Calculated properties

AlCuO6Sn2 [R3] by MACE-MPA-0 (machine-learned potential) -> bulk modulus 166 GPa
ordered Ge0.25Si0.75O2 [C2], uniaxial strain ∥ [010]: -1% by GLLB-SC -> electron effective mass 0.67 electron masses
ordered Zr0.5Ti0.5Si [Pmn21], [010] axis strained by -4.5%, remaining dimensions unchanged by GGA-PBEsol (remark: doubtful: the average over energy may be far from the value at the Fermi level itself, and can even change the other way) -> density of states within about 0.2 eV of the Fermi level 0.283 states/eV per atom
face-centered cubic W by r2SCAN meta-GGA -> volume 16.2 Å³ per atom; vs experimental value: W (Im-3m): volume = 15.85 Å³/atom (diffraction)
C4Cs4CuRh [P-3m1], +3% equibiaxial strain in (11-20) by GGA-PBEsol -> volume 28.9 Å³ per atom
K2Te3 [Pnma], +1.5% biaxial strain in the (001) plane by GGA-PBEsol -> volume 36.7 Å³ per atom; vs experimental value: unstrained K2Te3 (Pnma): volume = 38.32 Å³/atom (diffraction)
YRh3C [Pm-3m], -1.5% uniaxial strain along [111] by r2SCAN+D3(BJ) -> lowest optical phonon at the zone centre (negative if imaginary) 82.64 cm⁻¹
MnS3V [C2/m] by MACE-MPA-0 (machine-learned potential) (remark: doubtful: it includes the strain energy of another functional's geometry) -> formation energy -0.58 eV per atom
C2TaW [Pmm2], +1% equibiaxial strain in (001) by GGA-PBE -> computed band gap 0.00 eV
B2 AuMg [Pm-3m], +3% equibiaxial strain in (111) by r2SCAN meta-GGA (remark: without LO-TO splitting) -> highest zone-center phonon 213 cm⁻¹
ordered Cd0.5Zn0.5Se0.5Te0.5 [P3m1] by GGA-PBEsol -> lowest optical phonon at the zone centre (negative if imaginary) 38.33 cm⁻¹
CoMn [R-3m], +2.4% shear strain between [11-20] and [0001] by PET-OMat-S (machine-learned potential) -> energy relative to the unstrained cell 2.372 meV/atom, shear stress 3.015 GPa